Calculations on Ag2Al (Fm-3m) with r2SCAN-L yield a volume of 19.3 Å³ per atom. Experiment gives TiPt (Pm-3m) a volume of 16.26 Å³/atom (diffraction). With HSE12s+SOC, we obtain for B19 TiPt (Pmma) a volume of 15.2 Å³ per atom.